B$_{2}$GaAl$_{2}$N$_{5}$ (I$\bar{4}$m2) | hybrid DFT (HSE06) | computed E$_{g}$: 3.93 eV
GaSrBa (F$\bar{4}$3m) | MS-B86bl | enthalpy of formation: -0.15 eV/atom
Mg3Zn2Se2Te3 (R3m), +1% biaxial strain in the (10-10) plane | DFT (r2SCAN) | lowest zone-centre optic mode frequency (negative when imaginary): 29.08 cm⁻¹
kesterite copper zinc tin selenide (I$\bar{4}$) | PET-OMAD-S (machine-learned potential) | enthalpy of formation: -0.37 eV/atom; vs measured: formation enthalpy -392 kJ/mol (calorimetry of direct synthesis from the elements)